## Bi2B8O15 in P21
r2SCAN results
elastic constant (C44): 26.9 GPa
elastic constant (C55): 43.9 GPa
elastic constant (C66): 4.6 GPa
elastic constant (C15): -21.1 GPa
elastic constant (C25): 1.9 GPa
elastic constant (C35): -39.3 GPa

## ordered NaNbSe0.5S1.5 in No. 156
r²SCAN + spin-orbit coupling results
valence spin splitting: 0.00 meV
conduction spin splitting: 10 meV

## CrUS3 in No. 62
r2SCAN results
states at the Fermi level per eV per atom of its element (Cr 3d): 0.55
states at the Fermi level per eV per atom of its element (U 6d): 0.13
states at the Fermi level per eV per atom of its element (U 5f): 1.90
states at the Fermi level per eV per atom of its element (S 3p): 0.13

## SrAu6Si2 in No. 123
r2SCAN results
width of hyperbolic range: 0.00 eV
mean interband ε2 from 800 to 2500 nm: 32

## Mg3Rh4Al in P4/mmm
r2SCAN results
shear modulus: 78.4 GPa
Young's modulus: 199 GPa
Poisson ratio: 0.27
density: 7.42 g/cm³
hydrostatic bulk modulus: 145 GPa
universal anisotropy index: 0.08

## SrTeO4 (strontium tellurate) in No. 15
r2SCAN results
distance to the next valence band: 0.00 eV

## Bi2Se3 in R-3c
HSE06 results
calculated least direct gap: 1.31 eV
calculated band gap with spin-orbit coupling: 0.46 eV
calculated least direct gap with spin-orbit coupling: 0.53 eV
measured: Bi2Se3 (tetradymite, R-3m): band gap 0.27 eV (298 K); Bi2Se3 (trigonal layered, R-3m): band gap 0.2 eV (optical measurement)

## La2MnPt3Sb4 in No. 115
r2SCAN results
quadrupole coupling size (Mn): 16.6 MHz
highest NQR line (Mn): 4.99 MHz

## Ag3CuO2 in No. 166
r2SCAN results
distance to the next valence band: 0.00 eV

## CsInCl4 in No. 88
r²SCAN+rVV10 results
nearest neighbours (In–Cl): 2.38 Å
nearest neighbours (Cs–Cl): 3.47 Å

## Cs2Cu3VF12 in C2/m
r²SCAN+U results
nearest neighbours (V–F): 1.84 Å
nearest neighbours (Cu–F): 1.89 Å
nearest neighbours (Cs–F): 3.07 Å

## Mn3Ti3Sb2O16 in P1
r²SCAN+U results
Curie temperature: 28 K
mean field temperature: 73 K
Curie Weiss temperature: 57 K
magnon bandwidth: 21 meV
spin wave stiffness: 18 meV Å²
exchange stiffness: 0.29 pJ/m

## LaNb4O6 in No. 123
r2SCAN results
unscreened plasma energy of free electrons: 3.26 eV
least unscreened plasma energy over polarisations: 2.03 eV
lowest plasmon: 13.13 eV
sunlight absorbed by an opaque piece: 55 %
daylight through a 10 nm film: 41 %
width of hyperbolic range: 0.00 eV

## C10H5Ag2N3O4 in No. 9
r²SCAN+rVV10 results
mean Bader basin volume (Ag): 22.6 Å³
mean Bader basin volume (C): 8.2 Å³
mean Bader basin volume (O): 15.6 Å³
mean Bader basin volume (N): 12.7 Å³
mean Bader basin volume (H): 5.0 Å³

## RuRh4Pt7 in No. 164
r2SCAN results
states at Fermi level with spin-orbit coupling: 1.45 per eV per atom
cohesive energy with spin-orbit coupling: 5.26 eV/atom

## CuScSnTe3 in No. 11
r²SCAN+rVV10 results
electron effective mass: 0.34 electron masses

## Li2ZnAt4 in I-42m
r²SCAN+rVV10 shifted to the HSE06 gap results
refractive index at long wavelengths: 2.08
electronic permittivity: 4.33
refractive index at 589 nm: 2.18
birefringence at long wavelengths: 0.013
birefringence at 589 nm: 0.013
Abbe number: 14

## CaScS2F in No. 129
r2SCAN results
electron mass (in the ab plane): 0.31 m_e

## Rb2AgSn3S8 in No. 160
r²SCAN+rVV10 results
nearest neighbours (Sn–S): 2.55 Å
nearest neighbours (Ag–S): 2.61 Å
nearest neighbours (Rb–S): 3.12 Å

## Ce2NiO2Se2 in No. 115
r2SCAN results
unscreened plasma energy of free electrons: 1.06 eV
least unscreened plasma energy over polarisations: 0.64 eV
lowest plasmon: 15.50 eV
sunlight absorbed by an opaque piece: 69 %
daylight through a 10 nm film: 65 %
width of hyperbolic range: 0.00 eV

## MnPd3Ag in No. 11
r2SCAN results
nearest neighbours (Mn–Pd): 2.71 Å
nearest neighbours (Pd–Pd): 2.77 Å
nearest neighbours (Pd–Ag): 2.78 Å

## Y4TeS2 in No. 166
r²SCAN+rVV10 results
interband ε2 (3 eV): 5.4
interband ε2 (5 eV): 6.1

## CoMnO4 in C2/m
HSE06 results
calculated least direct gap: 2.46 eV

## LaRhSi3 in No. 107
r2SCAN results
elastic constant (C11): 203 GPa
elastic constant (C12): 73.6 GPa
elastic constant (C13): 81.5 GPa
elastic constant (C33): 216 GPa
elastic constant (C44): 70.9 GPa
elastic constant (C66): 59.4 GPa

## Ba2SrS3 in P-3m1
r²SCAN + spin-orbit coupling results
valence split off energy: 0.12 eV
valence spin splitting: 0.00 meV
valence spin splitting coefficient α: 0.00 eV Å
conduction spin splitting: 0.00 meV
conduction spin splitting coefficient α: 0.00 eV Å

## CuInZrSe3 in No. 11
r2SCAN results
mean Bader charge (Cu): 0.32 e
mean Bader charge (In): 0.71 e
mean Bader charge (Zr): 1.99 e
mean Bader charge (Se): -1.01 e

## C14H8N4S6 in P-1
r²SCAN+rVV10 results
electrons per atom (filled shells, C 2p): 2.5
band centre from the valence band top (filled shells, C 2p): -6.35 eV
electrons per atom (filled shells, H 1s): 0.6
band centre from the valence band top (filled shells, H 1s): -6.47 eV
electrons per atom (filled shells, N 2p): 3.5
band centre from the valence band top (filled shells, N 2p): -4.69 eV

## ScRhAl in No. 189
r2SCAN results
resistivity times mean free path along worst axis: 26.4 ×10⁻¹⁶ Ω m²

## Ti3Ni12Zn in No. 123
r2SCAN results
states at the Fermi level: 0.34 per eV per atom

## Na3NiPd3O8 in No. 12
HSE06 results
calculated least direct gap: 1.81 eV

## 8H-silicon carbide in No. 186
GW (G₀W₀@r²SCAN) results
calculated band gap: 3.0 eV
measured: band gap 2.86 eV (8H, indirect, exciton gap)

## La6Co2Ga in Immm
r2SCAN results
states at the Fermi level: 0.91 per eV per atom